Simulation summary

PBEsol predicts that BaCdBiF (P4/nmm) (+1% uniaxial strain along [001]) has a theoretical electronic band gap of 0.2 eV.
PBEsol predicts that CrNbCSi (R3m) (-2.4% biaxial strain in the (0001) plane) has a strain perpendicular to the (0001) plane of 2.063 %.
PBEsol gives La2Au4GaSb (R-3m) (+2.4% biaxial strain in the (10-10) plane) a strain perpendicular to the (10$\bar{1}$0) plane of -3.371 %.
GLLB-SC gives orthorhombic SrSnO3 (Pnma) (remark: doubtful) a reciprocal of the direction-averaged inverse hole effective mass of 2.288 m₀.
PBEsol gives YSc2In2N5 (Immm) a ρ$_{calc}$ of 6.404 g/cc, a nearest-neighbor distance averaged over all atoms of 2.270 angstrom, an a of 3.269 angstrom, a unit-cell edge length b of 4.657 angstrom, a cell length c of 16.30 angstrom and a mean distance between the indium site and the 6 closest atoms of 2.338 angstrom.
PBEsol gives pseudobrookite ferric titanate (+1.5% biaxial strain in the (100) plane) a largest local spin magnetic moment μ$_{spin}$ of 3.828 μ_B, an elastic strain energy of 2.947 meV per atom and an average in-plane stress (tensile positive) of 2.936 GPa.
r2SCAN predicts that CoTi (Pm$\bar{3}$m) has a cell volume per atom of 13 A^3/atom.
LDA gives CoPtNi2Si4 (Pm) (remark: doubtful: it includes the strain energy of another functional's geometry) a heat of formation of -0.7 eV per atom.
PBE0@PBE gives Ga$_{2}$Al$_{3}$P$_{3}$As$_{2}$ (Cm) (-4.5% biaxial strain in the (100) plane, other dimensions held) a theoretical electronic band gap of 2.3 eV.
r2SCAN predicts that Al$_{3}$Ti$_{2}$ (R$\bar{3}$m) has a cell volume per atom of 17 A^3/atom.
LDA gives TiMoSe$_{2}$S$_{2}$ (P$\bar{6}$m2) (-1% biaxial strain in the (0001) plane) a theoretical electronic band gap of 0.0 eV.
PBE gives AuSbSeTe (P3m1) a cell volume per atom of 26 A^3/atom.
PET-MAD-S 1.6 (machine-learned potential) gives ordered Sn$_{0.4}$Ge$_{0.2}$Si$_{0.4}$ (R3m) (remark: without LO-TO splitting) a highest-frequency Γ mode without LO–TO splitting of 379 cm^-1.
SevenNet-l3i5 (machine-learned potential) predicts that TiV$_{3}$O$_{8}$ (C2/m) (+0.75% shear strain between [100] and [010]) has an elastic strain energy of 0.144 meV per atom and a shear component of the stress tensor of 0.589 GPa.
PBEsol predicts that TiNbAl$_{6}$ (C2/m) (-2.4% biaxial strain in the (100) plane) has a theoretical electronic band gap of 0.0 eV.
LDA gives tin dioxide (P6$_{3}$mc) (+4.5% biaxial strain in the (0001) plane, other dimensions held) an elastic strain energy of 61.45 meV per atom and an average in-plane stress (tensile positive) of 16.09 GPa.
SevenNet-l3i5 (machine-learned potential) gives tungsten phosphide (P$\bar{6}$m2) (+2% uniaxial strain along [11-20]) an elastic strain energy of 2.629 meV per atom and a σ (uniaxial, tension positive) of 2.924 GPa.
PBEsol gives silver tantalate (Pm$\bar{3}$m) an a of 3.958 angstrom, a ρ$_{calc}$ of 9.023 g/cc, a nearest-neighbor distance averaged over all atoms of 2.143 angstrom, a min. O–1NN distance of 1.979 angstrom and a longest O bond length in the first coordination shell of 1.979 angstrom. Measurements on AgTaO3 (perovskite type) find a density of 9.244 g/cm³ (X-ray cell volume).
PBEsol+D3 gives Ga$_{5}$AlP$_{2}$As$_{4}$ (R3) (at 4 GPa) a reciprocal of the direction-averaged inverse hole effective mass of 0.215 m₀.
rev-vdW-DF2 predicts that B$_{2}$NP (P$\bar{6}$m2) has a heat of formation of 0.1 eV per atom.
PET-MAD-S 1.6 (machine-learned potential) gives PbCuPF (P4/mmm) a Voigt–Reuss–Hill shear modulus of 28.84 GPa, a Young's modulus E in the Hill approximation of 75.20 GPa, an elastic constant C$_{11}$ of 73.07 GPa, an elastic constant C$_{12}$ of 38.63 GPa, an elastic constant C$_{13}$ of 33.21 GPa and an elastic constant C$_{33}$ of 306.9 GPa.
rev-vdW-DF2 gives Si$_{4}$C$_{3}$Ge (P6$_{3}$mc) a heat of formation of 0.0 eV per atom.
Stillinger-Weber (force field) predicts that Cd4ZnS3Se2 (R3m) (+0.8% biaxial strain in the (0001) plane) has an elastic strain energy of 1.340 meV per atom and an average in-plane stress (tensile positive) of 1.071 GPa.
PBEsol gives epsilon-iron a wavenumber of the lowest-lying optical phonon at the Brillouin zone centre (negative if imaginary) of 246.3 cm^-1.
HSE03 gives Mg$_{2}$ZnO$_{3}$ (P$\bar{3}$m1) a theoretical minimum direct band gap of 4.761 eV.
r2SCAN predicts that YVO3 (Pnma) (started as P21/c) (remark: doubtful: it includes the strain energy of another functional's geometry) has a heat of formation of -3.3 eV per atom.
LDA predicts that Ge$_{2}$HfTiO$_{6}$ (I4mm) (at 6 GPa) has a CBM effective mass of 0.44 m₀.
PBE+D3(BJ) predicts that iron diselenide (P$\bar{3}$m1) (remark: not the ground state) has a cell volume per atom of 18 A^3/atom. Experimentally, FeSe2 (Pnnm) has a volume of 16.48 Å³/atom (50 K, diffraction).
PBE gives Pt$_{2}$CuAl$_{6}$ (I4/mmm) a density of states N(E) averaged over approximately E$_{F}$ ± 0.2 eV of 0.368 states/eV per atom.
PBE predicts that Sc$_{2}$LuAlO$_{6}$ (R3) (on the lattice of Sc2LaAlO6) has a nearest-neighbor distance averaged over all atoms of 2.056 angstrom and a mean distance between the lutetium site and the 3 closest atoms of 2.175 angstrom.
PBEsol predicts that Al$_{3}$PAs$_{2}$ (Imm2) (+2% uniaxial strain along [010]) has a static relative permittivity of 11.
r2SCAN gives SnGe2Si5 (P3m1) (+0.8% biaxial strain in the (0001) plane) a strain perpendicular to the (0001) plane of -0.285 %.